{"formula": "tetragonal PtSe", "sg": "P42/m", "xc": "HSE03", "calculated E_g (direct) [eV]": 0.973}
{"formula": "tetragonal TiHfPbSrO6", "sg": "I-4", "case": "ε_biax = +2% in the (100) plane, all other strains zero", "xc": "DFT-PBEsol", "calculated E_g (direct) [eV]": 2.615}
{"formula": "rock-salt CsCl", "measured": "CsCl (Pm-3m): band gap = 8.3 eV", "xc": "MS2", "calculated E_g (direct) [eV]": 5.560}
{"formula": "rhombohedral YbNaS2", "sg": "R-3m", "case": "+2% uniaxial deformation along [0001]", "xc": "DFT-HSE06", "remark": "4f levels left out", "calculated E_g (direct) [eV]": 4.258}
{"formula": "trigonal Zn6SeS2Te3", "sg": "P31m", "xc": "DFT-HSE06", "calculated E_g (direct) [eV]": 1.362}
{"formula": "trigonal ZrSSe", "sg": "P3m1", "xc": "TPSS", "calculated E_g (direct) [eV]": 1.317}
{"formula": "hexagonal AlGaIn2O6", "sg": "P-6m2", "case": "-3% isotropic strain within the (0001) plane", "xc": "GW (G0W0@PBE)", "calculated E_g (direct) [eV]": 3.731}
{"formula": "rock-salt BaSe", "case": "at 0.5 GPa", "measured": "BaSe (NaCl type, Fm-3m) at ambient pressure: smallest direct gap = 3.66 eV (single crystal, 2 K, direct gap at X point)", "xc": "GW (G0W0@PBE)", "calculated E_g (direct) [eV]": 3.181}
{"formula": "tetragonal AgO4I", "sg": "I-42m", "case": "ε_biax = +2% in the (001) plane, all other strains zero", "xc": "HSE06+D3(BJ)", "calculated E_g (direct) [eV]": 2.439}
{"formula": "monoclinic Ge2Sb2SeTe4", "sg": "Cm", "measured": "Ge2Sb2SeTe4 (alloy, R-3m): band gap = 0.59 eV (film, FTIR reflectance and ellipsometry)", "xc": "DFT-PBEsol", "remark": "doubtful: the gap is so narrow that the bands may be crossed or inverted", "calculated E_g (direct) [eV]": 0.267}
{"formula": "rhombohedral AlLaO3", "case": "+2.25% uniaxial deformation along [11-20]", "measured": "unstrained AlLaO3 (R-3c): band gap = 5.6 eV (single crystal, optical measurement)", "xc": "DFT-r2SCAN", "calculated E_g (direct) [eV]": 4.147}
{"formula": "rhombohedral HgCs4P2", "sg": "R-3m", "xc": "PBE0@PBE", "calculated E_g (direct) [eV]": 2.508}
{"formula": "trigonal Ga2InLuO6", "sg": "P-3m1", "xc": "PBE+D3", "calculated E_g (direct) [eV]": 1.741}
{"formula": "HfSiO4", "sg": "F-43m", "case": "+1% biaxial strain in the (111) plane", "xc": "HSE06@PBE", "calculated E_g (direct) [eV]": 6.343}
{"formula": "WZ AlAs", "case": "-1.2% uniaxial deformation along [11-20]", "measured": "unstrained AlAs (F-43m): smallest direct gap = 2.9 eV (300 K)", "xc": "DFT-PBEsol", "calculated E_g (direct) [eV]": 1.710}
{"formula": "wurtzite GaP", "case": "+2.4% uniaxial deformation along [11-20]", "measured": "GaP (P63mc): band gap = 2.19 eV (nanostructure, film, 10 K, photoluminescence excitation)", "xc": "PBE0@PBE", "calculated E_g (direct) [eV]": 2.549}
{"formula": "monoclinic LaKC2O6", "sg": "Cm", "case": "ε_biax = +3% in the (001) plane, all other strains zero", "xc": "HSE06@PBE", "remark": "doubtful", "calculated E_g (direct) [eV]": 7.894}
{"formula": "rhombohedral PbCs4Cl6", "sg": "R-3c", "case": "-2.4% isotropic strain within the (11-20) plane", "measured": "unstrained PbCs4Cl6 (R-3c): optical gap = 4.17 eV (polycrystal, optical absorption)", "xc": "HSEsol", "calculated E_g (direct) [eV]": 5.122}
{"formula": "cubic Ag4OS", "sg": "P-43m", "xc": "GW (G0W0@LDA)", "calculated E_g (direct) [eV]": 1.785}
{"formula": "MgGe3O7", "sg": "C2", "xc": "DFT-PBEsol", "calculated E_g (direct) [eV]": 2.942}
{"formula": "cubic ZrSiO4", "sg": "F-43m", "case": "with the lattice vectors of GeSiO4", "xc": "HSEsol", "calculated E_g (direct) [eV]": 6.684}
{"formula": "trigonal GaIn3Se3S", "sg": "P3m1", "case": "-0.75% isotropic strain within the (0001) plane", "xc": "HSE06@PBE", "calculated E_g (direct) [eV]": 1.269}
{"formula": "delafossite TaAgN2", "case": "+2% isotropic strain within the (0001) plane", "xc": "HSE06@PBE", "calculated E_g (direct) [eV]": 2.405}
{"formula": "trigonal GeScSb3S7", "sg": "P3m1", "case": "-3% strain along the [0001] axis, no transverse cell relaxation", "xc": "r2SCAN+rVV10", "calculated E_g (direct) [eV]": 0.645}